[r²SCAN] LaLuNi4Ga2 (P-6m2, hexagonal): bulk modulus = 97 GPa
[TM] Ga4Al3Sb3As4 (Imm2, orthorhombic) (remark: doubtful: it includes the strain energy of another functional's geometry): energy of formation = -0.20 eV per atom
[r²SCAN] Hf4Ag3PdCu4 (Fmm2): theoretical band gap = 0.00 eV
[GGA-PBEsol] CsInAs (C2/m, monoclinic) (remark: without LO-TO splitting): top optical phonon = 180 cm⁻¹
[MACE-MPA-0 (machine-learned potential)] Sr2ZrSnO6 (Fm-3m, cubic): energy of formation = -2.87 eV per atom
[PET-OMat-S (machine-learned potential)] Hf2CoRh (P4/mmm, tetragonal): elastic constant C44 = 52.72 GPa, Poisson's ratio (Hill average) = 0.370, longitudinal speed of sound in a polycrystal = 4.147 km/s, transverse speed of sound in a polycrystal = 1.886 km/s, elastic Debye temperature = 248.4 K
[r²SCAN] AgZrNO (P4/mmm), at 10 GPa: lattice constant a = 3.283 Å, lattice constant c = 4.370 Å, density = 8.076 g/cm³, mean distance to the nearest neighbour = 2.185 Å, shortest distance from N to its first shell of neighbours = 2.185 Å, longest distance from N to its first shell of neighbours = 2.322 Å
[GGA-PBEsol] MnGe (Pm-3m, cubic): density of states within about 0.2 eV of the Fermi level = 0.995 states/eV per atom, mean Fermi velocity = 2.809 10⁵ m/s, spin polarisation near the Fermi level = -71.90 %, largest spin moment on one atom = 0.908 μB [lab value: MnGe (B20, P213): ordered moment 1.81 μB (for Mn, neutron powder diffraction)]
[PET-MAD-S 1.6 (machine-learned potential)] NbW2 (Fd-3m, cubic): bulk modulus = 228 GPa
[vdW-DF2] YAu3B2 (P6/mmm): volume = 17.3 Å³ per atom
[GGA-PBEsol] Zr4RuAu (P4/mmm, tetragonal): volume = 19.4 Å³ per atom
[LDA] NbRu2Cu (P4/mmm, tetragonal): density of states within about 0.2 eV of the Fermi level = 1.074 states/eV per atom, mean Fermi velocity = 3.109 10⁵ m/s